Computed values

PET-OMat-S (machine-learned potential) run on PdAuSn8 (C222) finished: ΔEf = -0.17 eV per atom
WC run on BeReN2 (P63/mmc) finished: DOS within ~0.2 eV of EF = 0.509 states/eV per atom
DFT-PBEsol run on Mg4SeTe3 (P3m1) finished: frequency of the lowest Γ-point optical mode (negative values denote imaginary frequencies) = 29.51 cm^-1
MS2 run on cubic ZrO2 finished: volume = 11.0 Å³ per atom [measured: volume 11.34 Å³/atom (diffraction)]
DFT-r2SCAN run on CaCN2 (R-3m), +1% biaxial strain in the (0001) plane finished: volume = 14.8 Å³ per atom [measured: unstrained CaCN2 (R-3m): volume 14.54 Å³/atom (diffraction)]
DFT (LDA) run on CdHgS2 (P3m1), +1.5% biaxial strain in the (0001) plane, other dimensions held finished: frequency of the lowest Γ-point optical mode (negative values denote imaginary frequencies) = 33.11 cm^-1
DFT-HSE06 run on MoS2, sheet, +0.5% biaxial strain in its plane finished: EA = 4.15 eV
DFT (LDA) run on LaEuO3 (P3m1) finished: magnetic moment per atom = 1.20 μB/atom
rev-vdW-DF2 run on Pb3SiC2 (P3m1) finished: DOS within ~0.2 eV of EF = 0.311 states/eV per atom
DFT (LDA) run on Nb3VS8 (Pmm2) (remark: doubtful: it includes the strain energy of another functional's geometry) finished: ΔEf = -1.14 eV per atom
DFT-PBE run on In2GaP3 (P3m1), +1% biaxial strain in the (0001) plane finished: lattice constant a = 4.147 Å, lattice constant c = 10.03 Å, D_calc = 4.362 g cm⁻³, mean nearest-neighbour distance = 2.488 Å, minimum first-shell distance around Ga = 2.383 Å, longest center-to-vertex distance in the Ga coordination polyhedron = 2.497 Å
PBE+U run on AgAlV3O8 (Cm) finished: volume = 11.0 Å³ per atom
DFT-PBE run on Pd2Ni2SnSi3 (Pm) finished: D_calc = 7.396 g cm⁻³, mean nearest-neighbour distance = 2.374 Å, lattice constant a = 5.614 Å, unit-cell edge length b = 3.531 Å, lattice constant c = 6.039 Å, β angle of the conventional unit cell = 90.59 degrees
vdW-DF2 run on Sr2HfRuO6 (C2/m) finished: ΔEf = -2.98 eV per atom
DFT (LDA) run on Sc2Al3B3N8 (Pm) (remark: doubtful: it includes the strain energy of another functional's geometry) finished: ΔEf = -1.44 eV per atom
DFT-PBEsol run on Ta2CS (Amm2), +2.4% biaxial strain in the (001) plane, other dimensions held (remark: doubtful: the average over energy may be far from the value at the Fermi level itself, and can even change the other way) finished: DOS within ~0.4 eV of EF = 0.341 states/eV per atom
PBE+D3(BJ) run on Sb8Te9 (R-3m) finished: D_calc = 6.630 g cm⁻³, mean nearest-neighbour distance = 3.023 Å, lattice constant a = 4.285 Å, lattice constant c = 100.3 Å, avg. 1NN shell distance (Sb site) = 3.058 Å [measured: a = 4.274, c = 102.69 Å (293 K, diffraction)]
DFT-PBEsol run on Ce2YScO6 (P3m1), at 8 GPa finished: theoretical energy band gap = 0.00 eV
PBE+D3(BJ) run on Mo2S3Se (Imm2), -1.5% biaxial strain in the (001) plane finished: volume = 17.4 Å³ per atom
DFT-r2SCAN run on C15 CaAl2 finished: ΔEf = -0.36 eV per atom [measured: formation enthalpy -100 kJ/mol]
DFT-r2SCAN run on skutterudite LaRu4P12, +1% uniaxial strain along [001] finished: D_calc = 5.721 g cm⁻³, mean nearest-neighbour distance = 2.360 Å, minimum first-shell distance around Ru = 2.363 Å, longest center-to-vertex distance in the Ru coordination polyhedron = 2.376 Å, mean strain normal to the load axis = -0.240 %
HSE06@PBE run on SnC2O6 (C2) finished: theoretical direct gap Eg,dir = 5.198 eV
DFT-PBEsol run on HfTi3O8 (C2/m), +3.6% biaxial strain in the (001) plane, other dimensions held finished: strain-induced change in total energy = 44.08 meV atom⁻¹, average in-plane stress (σxx + σyy)/2 (tensile > 0) = 16.83 GPa
PET-MAD-S 1.6 (machine-learned potential) run on In3Al2P3As2 (Imm2) finished: ΔEf = -0.48 eV per atom
DFT-PBE run on Hf2ZrTi2N5 (Cm), +1.2% biaxial strain in the (010) plane finished: lattice constant a = 10.06 Å, unit-cell edge length b = 4.431 Å, lattice constant c = 7.123 Å, D_calc = 9.065 g cm⁻³, mean nearest-neighbour distance = 2.209 Å, minimum first-shell distance around N = 2.186 Å
DFT (LDA) run on IrRh2Co3 (Cm), +4.5% shear strain between [010] and [001] finished: magnetic moment per atom = 0.84 μB/atom
DFT-HSE06 run on Mg4HfTiO8 (P2221) finished: theoretical energy band gap = 5.29 eV
revPBE run on Cd2HgS2Se (P3m1) finished: theoretical energy band gap = 0.26 eV
DFT-HSE06 run on SiGe (P3m1), at 3 GPa finished: theoretical energy band gap = 0.89 eV [measured: Si0.5Ge0.5 (alloy, amorphous): optical gap 1.43 eV (film, hydrogenated a-Si,Ge:H, about 50 at.% Ge, magnetron sputtered, Tauc plot)]
DFT-PBE run on GdH3O3 (P63/m) finished: magnetic moment per atom = 1.00 μB/atom [measured: saturation moment per atom 0.9986 μB (powder, in a saturating field, 2 K, SQUID magnetisation)]
DFT-PBEsol run on MnCo6Pt (P4/mmm), +1% uniaxial strain along [110] (remark: doubtful) finished: magnetic moment per atom = 0.67 μB/atom
DFT-PBE run on matlockite-type BaFCl (P4/nmm), +1.6% biaxial strain in the (001) plane finished: volume = 24.2 Å³ per atom [measured: unstrained BaFCl (P4/nmm): volume 23.56 Å³/atom (diffraction)]